Simulation summary

CoO$_2$ (cobalt dioxide) [Pbcn] was studied in r²SCAN+rVV10, where its volume equals 8 Å³ per atom. In the lab, CoO2 (Cm) shows a volume of 10.12 Å³/atom (diffraction).
Within r²SCAN+U, CoFe3O6 [R3] is found to have a volume of 10 Å³ per atom.
Within GGA-PBE, monoclinic Ag3AuTe2 [P21, no. 4] is found to have a volume of 24 Å³ per atom. As measured, Ag3AuTe2 (I4132) has a volume of 23.30 Å³/atom (diffraction).
SmMnO$_3$ (samarium manganite) [R$\bar{3}$] was studied in r²SCAN+U, where its volume equals 12 Å³ per atom. Experiment gives SmMnO3 (Pnma) a volume of 11.66 Å³/atom (296 K, diffraction).
RbTaO$_2$(SeO$_4$) [Aem2] was studied in r2SCAN meta-GGA, where its volume equals 17 Å³ per atom.
Within r2SCAN meta-GGA, TlFe$_2$Se$_2$ [I4/mmm] is found to have a volume of 22 Å³ per atom.
Zr3TiAs2 [Pmn21] was studied in r2SCAN meta-GGA, where its volume equals 19 Å³ per atom.
Within r2SCAN meta-GGA, Sc$_7$ZrTi [Ama2] is found to have a volume of 24 Å³ per atom.